NOScV (space group R3m, rhombohedral), (11-20)-oriented surface, 9.0 Å thick layer
functional: PET-OMAD-S (machine-learned potential)
γ<sub>surf</sub>: 1.92 J/m^2

AgBr<sub>2</sub>K (space group P-3m1, trigonal), (10-10)-oriented surface, 11.0 Å thick layer
functional: DFT-r2SCAN
conduction band minimum below the vacuum level: 2.97 eV

HfTi2VO8 (space group P2)
functional: DFT (LDA)
remark: doubtful: it includes the strain energy of another functional's geometry
formation energy from the elements: -3.27 eV/atom

Ga<sub>5</sub>W<sub>2</sub> (space group P4/mbm, tetragonal), (100)-oriented surface, 4.5 Å thick layer
functional: DFT-PBEsol
γ<sub>surf</sub>: 1.57 J/m^2

AsLiSe<sub>2</sub> (space group C2/m, monoclinic), (110)-oriented surface, 21.6 Å thick layer
functional: DFT-r2SCAN
remark: doubtful: the cells may differ in a second way, such as a distortion that only some of them made, so their differences needn't come from the stated change
conduction band minimum below the vacuum level: 4.36 eV

FeB-type SiTi, (100)-oriented surface, 12.8 Å thick layer
functional: DFT (LDA)
average nearest-neighbour interatomic distance: 2.433 Å
extent of the slab's atomic coordinates along the surface normal: 11.22 Å
shortest interatomic distance: 2.352 Å

Al<sub>4</sub>CuRu (space group I422, tetragonal)
functional: PET-OMat-S (machine-learned potential)
remark: doubtful: the cell is unstable against strain in DFT
Hill-averaged shear modulus G<sub>H</sub>: 31.00 GPa
polycrystalline Young's modulus (Hill): 81.90 GPa
elastic stiffness c11: 114.2 GPa
elastic stiffness c12: 105.7 GPa
elastic stiffness c13: 25.02 GPa
elastic stiffness c33: 150.2 GPa

Au<sub>2</sub>GeK<sub>2</sub>Se<sub>4</sub> (space group Fddd, orthorhombic), (010)-oriented surface, 7.0 Å thick layer
functional: DFT-PBE
conduction band minimum below the vacuum level: 3.30 eV

Ni3In2Bi2 (space group C2/m), (001) surface, 15.4 Å film
functional: DFT-PBEsol
average nearest-neighbour interatomic distance: 2.588 Å
extent of the slab's atomic coordinates along the surface normal: 13.14 Å
shortest interatomic distance: 2.563 Å

PtRu2GaAl2 (space group Cmmm), (100) surface, 6.4 Å film
functional: PET-OMat-S (machine-learned potential)
γ<sub>surf</sub>: 1.84 J/m^2

GeSi (space group C2/c, monoclinic), neutral V<sub>Ge</sub>, cell size N<sub>atoms</sub> = 32
functional: GFN1-xTB (tight binding)
DOS near E<sub>F</sub> (about ±0.4 eV): 0.295 states/eV per atom

MgPbSeTe (space group R3m, rhombohedral), (11-20)-oriented surface, 8.5 Å thick layer
functional: DFT-PBE
conduction band minimum below the vacuum level: 3.48 eV

GeSi<sub>2</sub>Sn (space group R3m, rhombohedral), (11-20)-oriented surface, 8.1 Å thick hydrogen-passivated film
functional: DFT-r2SCAN
computed E<sub>gap</sub>: 1.33 eV

Ge<sub>3</sub>Si<sub>5</sub>Sn<sub>2</sub> (space group Cm, monoclinic), Sb<sub>Si</sub> (site 4 of 5), 1 of 15 replaced
functional: DFT-r2SCAN
computed occupied-unoccupied gap: 0.000 eV

CoFe (space group R-3m, rhombohedral), neutral V<sub>Co</sub>, 32-atom supercell, Fe-rich conditions
functional: DFT-PBE
ΔE<sub>f</sub>: 1.92 eV

ScGaO3 (space group Pnma), (001) surface, 7.5 Å film
functional: DFT (LDA)
valence band maximum below the vacuum level: 6.92 eV

RuNiSi4 (space group P4/mmm)
functional: MACE-MPA-0 (machine-learned potential)
remark: doubtful: it relaxed to a cell whose proportions differ from the given one's by over 8%
average volume per atom: 14.4 Å³/atom

graphite (C) (space group P6<sub>3</sub>/mmc, hexagonal), nanosheet, 5-layer slab
functional: DFT (LDA)
remark: doubtful
cleaving energy: 0.13 J/m^2

NTiW (space group P3m1, trigonal), (11-20)-oriented surface, 4.5 Å thick layer
functional: DFT-PBE
average nearest-neighbour interatomic distance: 1.997 Å
extent of the slab's atomic coordinates along the surface normal: 2.963 Å
shortest interatomic distance: 1.923 Å

O<sub>5</sub>Ta<sub>2</sub> (space group C2/m, monoclinic), (001)-oriented surface, 10.3 Å thick layer
functional: HSE06@PBE
computed E<sub>g</sub>^dir: 4.121 eV
experiment: bulk O5Ta2 (Amm2): band gap = 4.0 eV (powder, diffuse reflectance)

chalcopyrite AgInTe<sub>2</sub>, (110)-oriented surface, 9.1 Å thick layer
functional: DFT-r2SCAN
γ<sub>surf</sub>: 0.29 J/m^2

t-Te, (0001)-oriented surface, 4.0 Å thick layer
functional: PBE+D3(BJ)
γ<sub>surf</sub>: 0.73 J/m^2

CrNiO<sub>4</sub> (space group Cmcm, orthorhombic), Nb<sub>Cr</sub>, 16.7% Nb doping
functional: DFT-PBEsol
lattice parameter a: 5.476 Å
unit-cell parameter b: 8.113 Å
lattice parameter c: 6.055 Å
average nearest-neighbor distance at the 4-coordinate dopant site: 1.845 Å
relative change in volume per atom: 1.155 %

CHf<sub>5</sub>N<sub>4</sub> (space group I4/m, tetragonal), (110)-oriented surface, 15.3 Å thick layer
functional: vdW-DF-cx
remark: doubtful: it includes the strain energy of another functional's geometry
γ<sub>surf</sub>: 2.60 J/m^2

C<sub>3</sub>NbTa<sub>2</sub> (space group Immm, orthorhombic), (010)-oriented surface, 4.5 Å thick layer
functional: DFT-r2SCAN
remark: doubtful: it includes the strain energy of another functional's geometry
γ<sub>surf</sub>: 1.74 J/m^2

Ru<sub>2</sub>Si<sub>3</sub>WZr<sub>3</sub> (space group Amm2, orthorhombic), (010)-oriented surface, 11.8 Å thick layer
functional: DFT-PBEsol
vacuum work function: 4.02 eV

LiSn2As2, (11-20) film, about 8 Å thick
functional: HSE03
remark: doubtful: this k-mesh is coarse for a metal
vacuum work function: 4.02 eV

CHfN<sub>2</sub>Zr<sub>2</sub> (space group Imm2, orthorhombic)
functional: PET-OMAD-S (machine-learned potential)
remark: without LO-TO splitting
top zone-centre optical mode: 606 1/cm

CrHfN<sub>3</sub>Nb (space group P3m1, trigonal), (11-20)-oriented surface, 6.3 Å thick layer
functional: DFT-r2SCAN
remark: doubtful: it includes the strain energy of another functional's geometry
γ<sub>surf</sub>: 2.49 J/m^2

vacancy-ordered double perovskite Cs<sub>2</sub>I<sub>6</sub>Sn, neutral V<sub>Sn</sub>, 36-atom supercell, elemental reference states
functional: SevenNet-0 (machine-learned potential)
ΔE<sub>f</sub>: 4.00 eV

NbSSe (space group R3m)
functional: PBE+D3(BJ)
DOS near E<sub>F</sub> (about ±0.2 eV): 0.886 states/eV per atom
mean Fermi speed: 2.318 10⁵ m/s

HfTiSe4 (space group P-3m1), neutral Hf interstitial, 24-atom cell, from the pure elements
functional: PBE+D3(BJ)
ΔE<sub>f</sub>: -1.82 eV